Simulation summary

## Al5P2As3 [R3m]
MACE-MPA-0+D3(BJ) (machine-learned potential) results
volume: 22 Å³/atom

## Pd$_{3}$Pt$_{3}$SiGe$_{2}$ [#174]
PET-OMat-S (machine-learned potential) results
formation energy: -0.6 eV/atom

## rutile GeO2 [P42/mnm], (100) surface, 8.9 Å film
DFT-HSE06 results
ionization energy: 9.8 eV

## TlCsClI [#99], (110) face, slab thickness = 7.0 Å
HSE06@PBE results
ionization energy: 5.5 eV

## NbC, (001) surface slab, slab thickness of about 11 Å
DFT-PBEsol results
density of states within about 0.2 eV of the Fermi level: 0.370 states/eV per atom

## Zn$_{2}$SrAs$_{2}$ [#164]
DFT-PBE results
lattice constant a: 4.256 Å
lattice constant c: 7.312 Å
density: 5.330 g/cm³
mean distance to the nearest neighbour: 2.682 Å
shortest distance between two atoms: 2.563 Å
expt.: a = 4.223, c = 7.268 Å (powder X-ray diffraction)

## AgCuF4 [P21/c]
DFT-PBE results
calculated band gap: 0.0 eV

## ReTe$_{2}$ [#205], (001) face, slab thickness = 13.1 Å
DFT-PBE results
mean distance to the nearest neighbour: 2.650 Å
distance between the film's outermost nuclei: 11.44 Å
shortest distance between two atoms: 2.621 Å

## WC-type NbN, (11$\bar{2}$0) face, slab thickness = 8.9 Å
DFT-PBE results
density of states within about 0.2 eV of the Fermi level: 0.570 states/eV per atom

## CdGeBr6, sheet
DFT-PBEsol results
lattice constant a: 6.662 Å
mean distance to the nearest neighbour: 2.527 Å
height between the outermost atoms: 2.955 Å
mean distance from Br to its 2 nearest neighbours: 2.621 Å

## GaAlO3 [R3], neutral O interstitial, 40-atom cell
DFT-r2SCAN results
calculated widest gap near the Fermi level: 4.243 eV
calculated gap between filled and empty levels: 4.243 eV
expt.: GaAlO3 (alloy, R-3c): band gap = 6.45 eV (film, XPS energy-loss onset)

## 4H-SnSe$_{2}$, freestanding sheet, 2 monolayers
DFT-HSE06 results
calculated band gap: 1.2 eV
expt.: bulk SnSe2 (P-3m1): band gap = 1.02 eV

## rock-salt HfN [Fm-3m], (001) surface, 13.6 Å film
rev-vdW-DF2 results
remark: doubtful: it includes the strain energy of another functional's geometry
surface energy: 1.9 J/m2

## In2Al2AsSb3 [Pm], neutral Al vacancy (site 1 of 4), 32-atom cell, from the pure elements
DFT-r2SCAN results
remark: doubtful
formation energy: 2.6 eV

## BiSb$_{3}$Te$_{6}$ [#6], freestanding sheet, 2 monolayers
PBE+D3(BJ) results
ionization energy: 4.7 eV

## ordered In$_{0.125}$Ga$_{0.5}$Al$_{0.375}$Sb [#6]
DFT-PBEsol results
calculated band gap: 0.2 eV

## MoNbSSe$_{3}$ [#156], tantalum-on-niobium substitution (next to 3 S and 3 Se), Ta doping level: 25%
rev-vdW-DF2 results
density of states within about 0.4 eV of the Fermi level: 0.369 states/eV per atom

## ordered MgS$_{0.5}$Se$_{0.25}$Te$_{0.25}$ [#74]
DFT-HSE06 results
calculated widest gap near the Fermi level: 1.526 eV
calculated gap between filled and empty levels: 1.526 eV

## BiAgO$_{2}$ [#12], (010) face, slab thickness = 8.8 Å
DFT (LDA) results
calculated band gap: 1.1 eV

## SnSi3 [P3m1], (11-20) surface, 10.0 Å film, hydrogen-capped
DFT-r2SCAN results
surface energy relative to the bulk and H2 molecules: 0.093 J/m²

## NiLiOS [#156], (11$\bar{2}$0) face, slab thickness = 4.5 Å
DFT-PBE results
remark: doubtful: it includes the strain energy of another functional's geometry
surface energy: 0.7 J/m2

## LaScSi [I4/mmm], (100) surface, 8.7 Å film
DFT-PBE results
density of states within about 0.2 eV of the Fermi level: 1.491 states/eV per atom

## MoSeTe [P-3m1], sheet, 1 layer
vdW-DF-cx results
remark: doubtful
electron affinity: 4.3 eV

## ordered WTe$_{1.25}$Se$_{0.75}$, freestanding sheet
DFT (LDA) results
energy of mixing from WTe2 and WSe2 as such sheets: -1.312 meV/atom

## MnAl2O4 spinel [Fd-3m]
HSE03 results
calculated widest gap near the Fermi level: 4.383 eV
calculated gap between filled and empty levels: 4.383 eV
largest spin moment on one atom: 4.494 μB
expt.: ordered moment = 3.91 μB (cubic, for Mn, 4.2 K)

## ordered Ge$_{0.375}$Si$_{0.625}$ [#6], carbon-on-germanium substitution (site 2 of 3), 1 in every 12 substituted
DFT-PBEsol results
remark: doubtful
substitution energy: 1.6 eV

## MgCdGa4O8 [F-43m], neutral Ga vacancy, 28-atom cell, from the pure elements
DFT-PBE results
formation energy: 8.6 eV

## ordered PbTe$_{0.25}$S$_{0.25}$Se$_{0.5}$ [#99], (110) face, slab thickness = 6.1 Å
DFT-HSE06 results
calculated smallest direct gap: 1.625 eV

## SnGe$_{2}$ [#156], (11$\bar{2}$0) face, 6.3 Å slab, dangling bonds saturated with H
DFT-PBEsol results
electron affinity: 3.7 eV

## D022 Pd$_{3}$Ta
DFT (LDA) results
density of states within about 0.2 eV of the Fermi level: 0.381 states/eV per atom
mean Fermi velocity: 5.117 10⁵ m/s

## Nb$_{2}$HfCN$_{2}$ [#164]
vdW-DF-C09 results
calculated band gap: 0.0 eV

## V$_{2}$Sn$_{3}$O$_{8}$ [#5]
rev-vdW-DF2 results
mean spacing of the layers: 6.699 Å